Calculated properties

formula, space group, system, method, remark, result, experiment
orthorhombic SrCu3O4, Cmmm, -, DFT (PBEsol), "doubtful: the moment doesn't fit the electron count, so bands are partly filled on this k-mesh", density of states within about 0.4 eV of the Fermi energy 0.333 states/eV per atom; spin polarization near the Fermi level 4.02 %; largest local spin magnetic moment μ_spin 0.189 μ_B, -
monoclinic Cd5Hg2Te7, Cm, "neutral mercury vacancy (site 1 of 2), 42-site supercell", DFT (r2SCAN), -, calculated energy gap between occupied and unoccupied states 0.000 eV, -
cubic Sr3AlO, Pm-3m, -, DFT (PBEsol), -, density of states within about 0.4 eV of the Fermi energy 0.711 states/eV per atom; frequency of the highest optical mode at Γ in the computed cell 229.7 1/cm, -
trigonal ordered In0.125Ga0.875Te0.5S0.5, P3m1, "substitutional bromine impurity at the tellurium site (site 2 of 4), 1 of 12 replaced", r2SCAN+D3(BJ), -, substitution energy E_sub 0.29 eV, -
CrRh3, Pm-3m, -, OFR2, -, density of states within about 0.4 eV of the Fermi energy 1.003 states/eV per atom; spin polarization near the Fermi level 28.59 %; largest local spin magnetic moment μ_spin 2.089 μ_B, -
Co4N, Pm-3m, -, DFT (PBEsol), -, density of states within about 0.4 eV of the Fermi energy 1.206 states/eV per atom; spin polarization near the Fermi level -70.87 %; largest local spin magnetic moment μ_spin 1.926 μ_B, "Co4N (Pm-3m): ordered moment 1.75 μB (film, for Co, 17 K, polarised neutron reflectivity at 0.5 T)"
rhombohedral ordered Sc0.5In0.25Al0.25N, R3m, "substitutional carbon impurity at the nitrogen site (next to 3 Al and 3 In), 1 of 16 replaced", TASK, doubtful, net μ_spin per cell 0.949 μ_B, -
tetragonal YGeS (101), P4/nmm, 10.3 Å thick, DFT-LDA, doubtful: it includes the strain energy of another functional's geometry, E_surf 1.06 J/m², -
SnPtO4, -, "neutral O vacancy (next to 1 Pt and 2 Sn) in a sheet, 36-atom cell", HSEsol, -, calculated max. energy gap near E_F 2.871 eV; calculated energy gap between occupied and unoccupied states 2.871 eV, -
Bi2O2ClBr, -, "neutral Br vacancy in a sheet, under -2% of biaxial strain in its plane, 24-atom cell, from the pure elements", SevenNet-0 (machine-learned potential), -, defect formation enthalpy ΔH_f 1.92 eV, -
monoclinic ordered PdTeSe0.5S0.5 (100), P21, 18.3 Å thick, DFT-LDA, -, density of states within about 0.2 eV of the Fermi energy 0.342 states/eV per atom, -
monoclinic wolframite scandium niobate, -, "substitutional gallium impurity at the niobium site, 1 of 4 replaced", DFT (PBEsol), -, net μ_spin per cell 1.999 μ_B; largest local spin magnetic moment μ_spin 0.401 μ_B, -